{"formula": "barium nitride (Ba₂N)", "sg": "P6₃mc, #186", "xc": "optB86b-vdW", "volume per atom [Å^3/atom]": 34, "experiment": "Ba2N (R-3m): volume 35.03 Å³/atom (293 K, diffraction)"}
{"formula": "CuAlSi2As4", "sg": "P-42m", "xc": "r2SCAN+rVV10", "volume per atom [Å^3/atom]": 21}
{"formula": "intermetallic BaPdCu", "sg": "P6₃/mmc, #194", "xc": "r2SCAN+rVV10", "volume per atom [Å^3/atom]": 25}
{"formula": "vanadium cobalt antimonide (VCoSb)", "sg": "Pmm2, #25", "xc": "r²SCAN", "volume per atom [Å^3/atom]": 16}
{"formula": "CdCoS2", "sg": "Pna21", "xc": "r2SCAN+rVV10", "volume per atom [Å^3/atom]": 21}
{"formula": "intermetallic Mn₄FeGa", "sg": "C2/m, #12", "xc": "r²SCAN", "volume per atom [Å^3/atom]": 13}
{"formula": "NaTeOF₅", "sg": "P1̄, #2", "xc": "r2SCAN+rVV10", "volume per atom [Å^3/atom]": 14}
{"formula": "tungsten silicide (W₂Si)", "sg": "P4/nmm, #129", "xc": "r²SCAN", "volume per atom [Å^3/atom]": 15}
{"formula": "zinc tin nitride (ZnSnN₂)", "sg": "P4̄m2, #115", "xc": "HSE06", "volume per atom [Å^3/atom]": 13}
{"formula": "Ca₂CuO₂I₂", "sg": "P4/mcc, #124", "xc": "r2SCAN+U+rVV10", "volume per atom [Å^3/atom]": 22}
{"formula": "Ti₂BeGe₃Te", "sg": "P4/nmm, #129", "xc": "r²SCAN", "volume per atom [Å^3/atom]": 17}
{"formula": "Al₂SbAs", "sg": "Pmn2₁, #31", "xc": "HSEsol", "volume per atom [Å^3/atom]": 25}